GeMg4O8Si (P3m1, No. 156) / r²SCAN / computed energy band gap 4.75 eV
Br2K4NNa (R-3m, No. 166) / HSE06 / computed energy band gap 0.00 eV
Be2CdSSe2 (Cmc21) / r²SCAN / computed energy band gap 3.11 eV
Mg2O4SnZn (Pmm2, No. 25) / SG4 / computed energy band gap 0.66 eV
Ca3Ge2O8Sr (Pm, No. 6) / HSE06 / computed energy band gap 4.47 eV
Cu4Nb3O12Ta (C2, No. 5) / RS-DDH / computed energy band gap 2.79 eV
La4GaPS2 (P2/m) / LDA / computed energy band gap 0.00 eV
GeLiSb (P63mc, No. 186) / WC / computed energy band gap 0.00 eV
LaScCo4Ni2C2 (I4/mmm) / r²SCAN / computed energy band gap 0.00 eV
AsKSr (F-43m, No. 216), with the lattice vectors of KSrP / GW (G0W0@HSE06) / computed energy band gap 2.32 eV
Ag3GaLa2 (Cm, No. 8) / LDA / computed energy band gap 0.00 eV
In8As5Sb3 (R3m) / HISS / computed energy band gap 0.00 eV
CaNi2Sn2O7 (I4/mmm) / LDA (remark: not the ground state) / computed energy band gap 0.00 eV
tiemannite (HgSe) / WC / computed energy band gap 0.00 eV [observed: band gap = 0.0 eV (zero-gap material)]
BiPtSbZr6 (P-6, No. 174) / LAK / computed energy band gap 0.00 eV
MgHf4InC2 (P-6m2) / HISS / computed energy band gap 0.00 eV
MgNi2Cu3 (P6/mmm) / r²SCAN / computed energy band gap 0.00 eV
Ag2BiCl6Tl (R3, No. 146), ε_biax = +1% in the (0001) plane / WC / computed energy band gap 2.44 eV
In3Ir2Ag (P4/mmm), on the lattice of Cd3Ir2Ag / HSE06 / computed energy band gap 0.00 eV
Ca2CoLa4Ni3 (Cm, No. 8), ε_biax = -1% in the (001) plane / HSE12s / computed energy band gap 0.00 eV
AgCNS (C2/c), at 8 GPa / MN15 / computed energy band gap 4.56 eV [observed: AgCNS (C2/c): band gap = 3.4 eV (powder, nanostructure, diffuse reflectance)]
Mo8Ta (I4/mmm, No. 139), applied [001]–[100] shear of +1.5% / r²SCAN / computed energy band gap 0.00 eV
TiF4 (Fdd2) / HSE06 / computed energy band gap 6.70 eV
TaNbCN (Pmma) / r²SCAN / computed energy band gap 0.00 eV